{"formula": "Rb2KCrF6", "sg": "Fm-3m", "xc": "PBE", "maximum spin magnetic moment on a single atom [Bohr magnetons]": 2.384}
{"formula": "Ba2YInSe5", "sg": "Cmc21", "xc": "PBEsol", "unit-cell parameter a [Å]": 4.244, "b-axis length [Å]": 18.61, "c-axis lattice parameter [Å]": 13.16, "density ρ [g cm⁻³]": 5.580, "mean nearest-neighbour distance [Å]": 2.797, "observed": "a = 4.252, b = 18.74, c = 13.271 Å (153 K, diffraction, on the paper's own axes)"}
{"formula": "β-Si3N4", "sg": "P63/m", "xc": "mBJ", "directionally averaged hole effective mass (harmonic mean) [m0]": 1.320}
{"formula": "C15 CaAl2", "xc": "PBE+D4", "D(E) averaged from about 0.2 eV below to about 0.2 eV above E_F [states/eV per atom]": 0.447}
{"formula": "dialuminum triselenide (Al2Se3)", "sg": "C2/m", "xc": "HSE06@PBE", "computed E_g (direct) [eV]": 1.637, "observed": "Al2Se3 (defect wurtzite, P63mc): band gap 3.1 eV (300 K)"}
{"formula": "CdI2-type platinum(IV) selenide", "case": "under uniaxial strain of -3% in the [1-100] direction, other dimensions fixed", "xc": "PBE+D3(BJ)", "D(E) averaged from about 0.2 eV below to about 0.2 eV above E_F [states/eV per atom]": 0.250, "E_strain [meV per atom]": 11.32, "uniaxial stress (tension positive) [GPa]": -6.249}
{"formula": "B2 FeCo", "sg": "Pm-3m", "xc": "r2SCAN", "cell volume per atom [Å³ per atom]": 11.4, "observed": "volume 11.66 Å³/atom (diffraction)"}
{"formula": "CdZn4SSe4", "sg": "Imm2", "case": "[001]–[100] shear strain: +2.4%", "xc": "GLLB-SC", "computed electronic band gap [eV]": 2.15}
{"formula": "MoSTe", "sg": "R3m", "xc": "GW (G0W0@PBE)", "computed E_g (direct) [eV]": 1.595}
{"formula": "HfNiSi2", "sg": "Pmn21", "case": "+0.5% biaxial strain in the (001) plane", "xc": "LDA (VWN)", "computed electronic band gap [eV]": 0.00}
{"formula": "RbNi2F5", "sg": "Imma", "xc": "PBE+U", "computed E_g sampled on the k-grid (possibly larger than the full-zone gap, set to 0 when less than 0.1 eV) [eV]": 2.77}
{"formula": "Mg3ZnO4", "sg": "Pmm2", "case": "-0.75% biaxial strain in the (010) plane", "xc": "PBEsol", "cell volume per atom [Å³ per atom]": 11.0}
{"formula": "La2ScAlO6", "sg": "R-3", "case": "(0001) biaxial strain, ε = +1.6%", "xc": "SevenNet-0 (machine-learned potential)", "E_strain [meV per atom]": 6.499, "average in-plane normal stress (+ tensile, − compressive) [GPa]": 5.206}
{"formula": "CdVN2", "sg": "R-3m", "xc": "r2SCAN", "magnetic moment [μB per atom]": 0.25}
{"formula": "CsNaHI", "sg": "P4mm", "xc": "PBE", "remark": "doubtful", "directionally averaged hole effective mass (harmonic mean) [m0]": 2.074}
{"formula": "Ba2AgSb", "sg": "Fm-3m", "case": "(110) plane strained biaxially by +1%, remaining dimensions unchanged", "xc": "MACE-MPA-0 (machine-learned potential)", "lowest q = 0 optical phonon frequency ν_opt (minus sign if imaginary) [cm^-1]": 55.24}
{"formula": "TaCr5N6", "sg": "P-6m2", "case": "P = 6 GPa", "xc": "PBE", "D(E) averaged from about 0.4 eV below to about 0.4 eV above E_F [states/eV per atom]": 0.657}
{"formula": "caesium copper trichloride (CsCuCl3)", "sg": "C222_1", "case": "(001) plane strained biaxially by +1%, remaining dimensions unchanged", "xc": "BLYP+D3", "remark": "doubtful: the gap is so narrow that the bands may be inverted", "directionally averaged hole effective mass (harmonic mean) [m0]": 2.239}
{"formula": "Ba2TiSnO6", "sg": "P4/mmm", "xc": "RPBE", "computed E_g (direct) [eV]": 2.135}
{"formula": "In5PAs3Sb", "sg": "R3m", "xc": "GFN1-xTB (tight binding)", "remark": "without LO-TO splitting", "highest Γ-point phonon frequency [cm^-1]": 320}
{"formula": "BaHfAl4", "sg": "F-43m", "xc": "PBE", "D(E) averaged from about 0.2 eV below to about 0.2 eV above E_F [states/eV per atom]": 0.729}
{"formula": "NiCr2Se4", "sg": "Fd-3m", "xc": "PBE", "remark": "doubtful", "cell volume per atom [Å³ per atom]": 19.5}
{"formula": "cubic SrTiO3", "sg": "Pm-3m", "xc": "PW91", "remark": "doubtful", "directionally averaged hole effective mass (harmonic mean) [m0]": 1.121}
{"formula": "titanium orthosilicate (TiSiO4)", "sg": "C2", "case": "(010) biaxial strain, ε = +2%", "xc": "WC", "computed E_g (direct) [eV]": 3.416}